Task: estimate the revPBE0 result for Ac2HfN2S2 [I4/mmm].
Answer: calculated energy band gap 2.74 eV

Q: What does HISS give for C2H5N3O3 [Cc] (at 1 GPa) (remark: doubtful)?
A: The direction-averaged hole mass mh (harmonic mean) is 3.279 mₑ.

Q: What does PBEsol give for ordered Hg0.6Zn0.4Se [No. 8] (+1% uniaxial deformation along [100])?
A: The volume is 26.2 Å3/atom.

Q: What does vdW-DF-cx give for Ni4In2Sn [R-3m]?
A: The DOS near EF (about ±0.2 eV) is 0.847 states/eV per atom.

Task: estimate the r2SCAN result for the thallium platinum bismuth oxide TlPtBiO6 [No. 149].
Answer: lattice parameter along the a axis 5.433 Å, unit-cell parameter c 4.663 Å, density ρ 9.814 g cm⁻³, average nearest-neighbor distance ⟨dNN⟩ 2.050 Å, minimum first-shell distance around Bi 2.133 Å and distance from bismuth to the furthest atom in its first coordination sphere 2.133 Å

Q: What does rev-vdW-DF2 give for Ac2SiI2 [No. 164] ((0001) in-plane biaxial strain of +2%)?
A: The volume is 41.6 Å3/atom.

Task: estimate the LAK result for TiSi3TaC5 [No. 156].
Answer: DOS near EF (about ±0.2 eV) 0.275 states/eV per atom

Task: estimate the BLYP result for the magnesium cadmium zinc telluride MgCdZnTe3 [No. 186].
Answer: direction-averaged hole mass mh (harmonic mean) 0.252 mₑ

Q: What does r2SCAN+rVV10 give for Zr2NiGeSi [No. 12] ((001) in-plane biaxial strain of -2.4%)?
A: The calculated energy band gap is 0.00 eV.

Q: What does r2SCAN give for L12 Fe3Pt [Pm-3m] (+4.5% uniaxial strain along [110])?
A: The volume is 13.0 Å3/atom.
In the lab, unstrained Fe3Pt (Pm-3m) shows a volume of 14.49 Å³/atom (diffraction).

Q: What does PBEsol give for the zinc gallium selenide Zn3Ga2Se6 [No. 146] ((10-10) in-plane biaxial strain of +2%)?
A: The electron effective mass is 0.12 mₑ.

Task: estimate the r2SCAN result for the gadolinium molybdenum oxide Gd2MoO2 [No. 139] (+1% uniaxial deformation along [001]).
Answer: DOS near EF (about ±0.2 eV) 0.129 states/eV per atom, spin polarization near the Fermi level -51.05 % and highest spin magnetic moment among all atomic sites 6.783 μB

Q: What does r2SCAN+rVV10 give for the tantalum telluride TaTe2 [No. 205]?
A: The density ρ is 9.066 g cm⁻³, the average nearest-neighbor distance ⟨dNN⟩ is 2.808 Å, the lattice parameter along the a axis is 6.837 Å and the minimum Ta–neighbor distance d_min is 2.808 Å.
Experiment gives TaTe2 (C2/m) a density of 9.4 g/cm³.

Task: estimate the M06 result for ordered Hg0.4Zn0.6Se0.6Te0.4 [No. 160].
Answer: calculated energy band gap 0.63 eV

Q: What does PBEsol+SOC give for the chromium iron gold nitride CrFe2AuN [No. 123]?
A: The DOS near EF (about ±0.2 eV) is 1.011 states/eV per atom, the highest spin magnetic moment among all atomic sites is 2.223 μB and the maximum magnitude of the site-projected orbital moment is 0.055 μB.

Task: estimate the TPSSh result for the zinc nitride ZnN6 [No. 5] (at a pressure of 2 GPa).
Answer: lowest photon energy hν with α ≥ 10 μm⁻¹ 4.730 eV, reflectivity at 589 nm 11.43 %, real part of the complex refractive index at 589 nm 2.021, imaginary part of the refractive index at 589 nm 0.000, real part of the complex refractive index at 193 nm 2.736 and imaginary part of the refractive index at 193 nm 1.951

Q: What does DD-PBE0 give for perovskite YScO3?
A: The calculated minimum vertical band gap is 6.618 eV and the median photon energy of the optical transitions is 10.60 eV.

Q: What does PBEsol give for Cd6BeTe7 [R3m]?
A: The direction-averaged hole mass mh (harmonic mean) is 0.188 mₑ.

Q: What does WC give for the Y-Sc-In compound YScIn6 [No. 123]?
A: The volume is 23.2 Å3/atom.

Task: estimate the HSE06 result for Ba2PbScTi2O9 [No. 164].
Answer: calculated energy band gap 0.00 eV

Task: estimate the r2SCAN result for Zr2N2Te [No. 71].
Answer: lattice parameter along the a axis 3.744 Å, cell length b 4.123 Å, unit-cell parameter c 12.75 Å, density ρ 5.705 g cm⁻³ and average nearest-neighbor distance ⟨dNN⟩ 2.322 Å

Task: estimate the r2SCAN result for Ga7P2As3Sb2 [No. 8].
Answer: direction-averaged hole mass mh (harmonic mean) 0.224 mₑ and median photon energy of the optical transitions 4.061 eV

Q: What does WC give for the Pd-Co-Ni compound PdCoNi4 [No. 47]?
A: The calculated energy band gap is 0.00 eV.

Task: estimate the DD-r2SCANH result for SiH3F [No. 14] (+0.75% [001]/[010] shear strain).
Answer: calculated minimum vertical band gap 10.53 eV